When Au7CuPd (P-31m) is calculated with PBEsol, the N(E) within ~0.4 eV of E_F is 0.352 states/eV per atom.
We ran r2SCAN on VPd3 (P63/mmc) and found that its bulk modulus B is 176 GPa. In experiments on VPd3 (I4/mmm), the bulk modulus is 180.3 GPa (ultrasonic sound velocities at 10 MHz).
We ran LDA on TiCo2PtAl2 (Amm2) (on the lattice of TiCo2NiAl2) and found that its N(E) within ~0.2 eV of E_F is 0.786 states/eV per atom and its largest single-site spin moment (m_max) is 0.003 Bohr magnetons.
We ran evGW0@r2SCAN on Rb2AuI3Br2 (P-1) and found that its computed E_g^dir is 1.174 eV.
We ran PBEsol+SOC on Cu5MnSb (P4/mmm) and found that its net spin moment is 0.6 μB/atom.
When As2HfMn2 (I4/mmm) ((110) biaxial strain, ε = -0.5%) is calculated with PBEsol, the computed E_gap is 0.0 eV.
When CuGaNi2 (P4/mmm) (constrained to the Ni2CuSn lattice) is calculated with r2SCAN (remark: doubtful), the mean Fermi speed is 3.167 10⁵ m/s.
When cotunnite hafnium dioxide (+2% axial strain in the [010] direction) is calculated with r2SCAN, the longest Hf–neighbour distance in the first coordination sphere is 2.583 Å and the mean strain normal to the load axis is -0.463 %.
We ran LDA on TaNbWMo (F-43m) and found that its computed E_gap is 0.0 eV.
When CH5NS2 (Pc) (4 GPa) is calculated with rVV10, the volume per atom is 11 A^3/atom.
When Au6Ba2MgTl5 (Pm) is calculated with HSE06, the computed E_gap is 0.0 eV.
We ran RPA@r2SCAN on sodium monoxide (I41/amd) and found that its ΔH_f is -1.2 eV/atom. As measured, Na2O (Fm-3m) has a formation enthalpy of -100 kcal/mol, or -1.45 eV/atom (298 K).
We ran HSE06 on Br5KNa4 (Immm) and found that its volume per atom is 29 A^3/atom.
We ran PET-MAD-S 1.6 (machine-learned potential) on InPaRu2 (Fm-3m) ((001) biaxial strain, ε = -1.6%) (remark: without LO-TO splitting) and found that its top zone-centre optical mode is 170 cm-1.
When NaAg2VS3Se (Cm) is calculated with r2SCAN0, the computed E_g^dir is 2.549 eV.
When AuMgY2 (Fm-3m) ((111) biaxial strain, ε = -1%) is calculated with WC, the N(E) within ~0.2 eV of E_F is 0.860 states/eV per atom and the mean Fermi speed is 3.308 10⁵ m/s.
We ran SevenNet-l3i5 (machine-learned potential) on VCr2MgB4 (Pmmm) and found that its volume per atom is 9 A^3/atom.
When Al3Cu2Hf3Ir (P-62m) (12 GPa) is calculated with LDA, the N(E) within ~0.2 eV of E_F is 0.672 states/eV per atom.
When B2LaRu3 (P6/mmm) is calculated with PBEsol (remark: without LO-TO splitting), the top zone-centre optical mode is 602 cm-1.
When IrPd5 (C2/m) (constrained to the IrNi5 lattice) is calculated with PBEsol, the computed E_gap is 0.0 eV.
When bismuth indate (Pna21) (+0.8% axial strain in the [010] direction) is calculated with r2SCAN, the effective mass of electrons is 0.91 mₑ.
We ran PBEsol on Mn2U (Imma) and found that its ΔH_f is -0.1 eV/atom.
We ran vdW-DF2 on CaGeHfO7Si (P1) and found that its computed E_g^dir is 4.546 eV.
When Hg3S6Te2Zn5 (P3m1) (+0.5% axial strain in the [0001] direction) is calculated with r2SCAN, the lattice parameter a is 4.071 Å, the lattice constant c is 26.93 Å, the mass density is 5.914 g/cm³, the mean nearest-neighbor separation is 2.423 Å, the shortest center-to-vertex distance in the S coordination polyhedron is 2.304 Å and the longest S–neighbour distance in the first coordination sphere is 2.560 Å.